crystal; symmetry; case; method; remark; volume [Å³/atom]; experiment
cubic Co₇Ti₄Ge₆; Im3̄m, cubic; at 1.5 GPa; PET-OMat-S (machine-learned potential); -; 13.1; -
tetragonal SnHfSr₂O₆; P4/mmm, tetragonal; at 4 GPa; GGA-PBE; -; 13.7; -
orthorhombic ordered NbAs₀.₅P₀.₅; Imm2, orthorhombic; -1.5% biaxial strain in the (001) plane; GGA-PBEsol; -; 16.4; -
orthorhombic VTiSi₄; Amm2, orthorhombic; +1.2% biaxial strain in the (010) plane; PET-OMat-S (machine-learned potential); -; 13.9; -
orthorhombic ordered Mg₀.₇₅Zn₀.₂₅O; Imma, orthorhombic; -; SevenNet-l3i5 (machine-learned potential); -; 9.8; -
Ga3Al2P5; R3m; -; PET-OMat-S (machine-learned potential); -; 20.9; -
tetragonal Al₂InN₃; I4̄m2, tetragonal; -; PBEsol+D3(BJ); -; 11.9; -
triclinic ordered Si₂.₇₅Ge₀.₂₅N₄; P1, triclinic; +1% uniaxial strain along [001]; r²SCAN; -; 10.6; -
Pt3Ge; Fm-3m; at 15 GPa; rVV10; -; 15.2; -
Zr₂CS MAX phase; -; at 2.5 GPa; SCAN; -; 15.2; Zr2CS (P63/mmc) at ambient pressure: volume 15.12 Å³/atom (diffraction)
tetragonal HfRu₂PbO₆; P4/mmm, tetragonal; -; r²SCAN; -; 11.7; -
trigonal HfWS₃Se; P3m1, trigonal; -; DFT-LDA; -; 19.2; -
rhombohedral FeNi; R3̄m, rhombohedral; +1% uniaxial strain along [11-20]; MACE-MPA-0 (machine-learned potential); -; 11.5; unstrained FeNi (P4/mmm): volume 11.49 Å³/atom (diffraction)
breithauptite (NiSb); P6₃/mmc, hexagonal; +2% biaxial strain in the (0001) plane; r²SCAN; -; 17.5; unstrained NiSb (P63/mmc): volume 17.22 Å³/atom (diffraction)
rhombohedral Hf₂CN; R3̄m, rhombohedral; -; PET-MAD-S 1.6 (machine-learned potential); -; 12.1; -
orthorhombic Nb₂ZrHfO₈; Pmm2, orthorhombic; -1% biaxial strain in the (001) plane; PW91; -; 10.9; -
In2NAs; R3m; -3% biaxial strain in the (11-20) plane; GGA-PBE; -; 21.6; -
trigonal InZr₂S₃; P3̄m1, trigonal; at 1.5 GPa; MACE-MPA-0 (machine-learned potential); -; 20.6; -
monoclinic Ge₄ScBi₃Te₁₀; Pm, monoclinic; -; r²SCAN; -; 32.7; -
ZnCd2Hg3S3Te3; Cm; +0.5% biaxial strain in the (001) plane; Stillinger-Weber (force field); -; 28.5; -
Al2Cu; P-3m1; +3% biaxial strain in the (11-20) plane; EAM (force field); doubtful: it relaxed to a cell whose proportions differ from the given one's by over 8%; 15.6; unstrained Al2Cu (I4/mcm): volume 14.96 Å³/atom (diffraction)
In4AlN5; C2/m; -; MACE-MPA-0+D3(BJ) (machine-learned potential); -; 11.8; -
orthorhombic AlYO₃; Imma, orthorhombic; -; PET-OMAD-S (machine-learned potential); -; 10.1; AlYO3 (P63/mmc): volume 12.34 Å³/atom (diffraction)
WCoCuAl; Pmm2; -; GGA-PBEsol; -; 12.5; -